Calculated properties

WMoS₂Te₂ [Cm] (-0.75% biaxial strain in the (100) plane) was studied in LDA, where its calculated Eg^dir equals 1.180 eV.
Within GGA-PBE, Pb₂ZrTiO₆ [Fm3̄m] is found to have a calculated Eg^dir of 2.453 eV.
In₄BP₅ [Cm] was studied in HSE06@PBE, where its calculated Eg^dir equals 1.312 eV.
GaAlO₃ [R3c] (-1% biaxial strain in the (0001) plane) was studied in GGA-PBE, where its calculated Eg^dir equals 3.859 eV. Measurements on GaAlO3 (alloy, R-3c) find a band gap of 6.45 eV (film, XPS energy-loss onset).